Simulation summary

PBE gives ordered W0.5Mo0.5O3 (Cmm2) a lattice constant a of 10.80 Å, a lattice constant b of 10.83 Å, a lattice constant c of 3.945 Å, a density of 5.409 g/cm³, a mean distance to the nearest neighbour of 1.784 Å and a shortest distance from O to its first shell of neighbours of 1.736 Å.
PBE predicts that VTaO4 (vanadium tantalum oxide) (Cmc2_1) (remark: not the ground state) has a theoretical band gap of 0.39 eV.
HSE06 gives Cs2SiF6 (Fm-3m) (+2% uniaxial strain along [111]) a theoretical band gap of 9.38 eV.
PBE predicts that Al2CO (P-6m2) (remark: without LO-TO splitting) has a highest zone-center phonon of 737 cm⁻¹.
r²SCAN gives KLaZr2O6 (potassium lanthanum zirconium oxide) (P4/mmm) a volume of 14.1 Å³ per atom.
SevenNet-l3i5 (machine-learned potential) gives the Mg-La compound Mg7La (P4/mmm) (+2% biaxial strain in the (001) plane, other dimensions held) an energy relative to the unstrained cell of 4.654 meV/atom and a mean in-plane stress, positive in tension of 1.406 GPa.
optB88-vdW gives WMoSe6 (Pmma) (at 2 GPa) a volume of 31.7 Å³ per atom.
PET-OMat-S (machine-learned potential) predicts that ilmenite-type LiNbO3 (R-3) (+1.2% biaxial strain in the (0001) plane) (remark: without LO-TO splitting) has a highest zone-center phonon of 741 cm⁻¹. Experiment gives unstrained LiNbO3 (R-3) a highest zone-centre phonon of 738 cm⁻¹ (powder, Raman scattering).
PBEsol predicts that the Ni-Ag compound NiAg (R-3m) has a lowest optical phonon at the zone centre (negative if imaginary) of 113.6 cm⁻¹.
PBE gives WZ AlAs a lowest optical phonon at the zone centre (negative if imaginary) of 70.66 cm⁻¹ and a mean electronic relative permittivity of 9.499. In experiments on AlAs (zincblende, F-43m), the electronic permittivity is 8.16.
PBE+D3 gives Sn6C5Ge (P3m1) a volume of 18.3 Å³ per atom.
rSCAN gives Rb2AgInF6 (rubidium silver indium fluoride) (Fm-3m) an electron effective mass of 0.47 electron masses.
LDA gives PbSi7C8 (P3m1) (at 4 GPa) a lattice constant a of 3.118 Å, a lattice constant c of 20.59 Å, a density of 4.786 g/cm³, a mean distance to the nearest neighbour of 1.879 Å, a shortest distance from C to its first shell of neighbours of 1.810 Å and a longest distance from C to its first shell of neighbours of 1.903 Å.
PBEsol predicts that ordered Sc0.75Al0.25N (Pmmm) has a lattice constant a of 3.088 Å, a lattice constant b of 4.417 Å, a lattice constant c of 6.165 Å, a density of 4.302 g/cm³ and a mean distance to the nearest neighbour of 2.155 Å.
rev-vdW-DF2 predicts that InBr (Cmcm) (-2% uniaxial strain along [100]) has a volume of 32.0 Å³ per atom. When unstrained InBr (Cmcm) is measured, the volume is 32.67 Å³/atom (diffraction).
SCAN predicts that K3NaCrCl6 (potassium sodium chromium chloride) (R-3m) has a magnetic moment of 0.36 μB per atom.
PBE+U predicts that Sr4V2CO9 (Imm2) has a formation energy of -2.73 eV per atom.
PBE predicts that CoPt2NiSi4 (Pm) (+3% biaxial strain in the (001) plane) has a volume of 14.1 Å³ per atom.
PBEsol gives W2MoSi6 (C222) (+1% biaxial strain in the (001) plane) an energy relative to the unstrained cell of 3.481 meV/atom and a mean in-plane stress, positive in tension of 4.172 GPa.
PBEsol predicts that a two-dimensional (2D) nanosheet of MoSe2 (molybdenum selenide) has a mean in-plane Young's modulus of the sheet of 113.6 N/m.
PBE predicts that Rb5CuSe3 (rubidium copper selenide) (P-62m) (+3% biaxial strain in the (11-20) plane) (remark: without LO-TO splitting) has a highest zone-center phonon of 171 cm⁻¹.
PBE+SOC predicts that TaSiC2 (P63mc) has a volume of 12.4 Å³ per atom.
LDA predicts that ordered In0.2Ga0.4Al0.4Sb (R3m) (remark: doubtful: it includes the strain energy of another functional's geometry) has a formation energy of -0.12 eV per atom.
rev-vdW-DF2 gives HfGeTe4 (Cmc2_1) (+1.5% biaxial strain in the (010) plane, other dimensions held) a theoretical band gap of 0.27 eV. In the lab, unstrained HfGeTe4 (Cmc21) shows an optical gap of 0.6 eV (assuming an indirect gap, at room temperature, from a Tauc plot of absorption).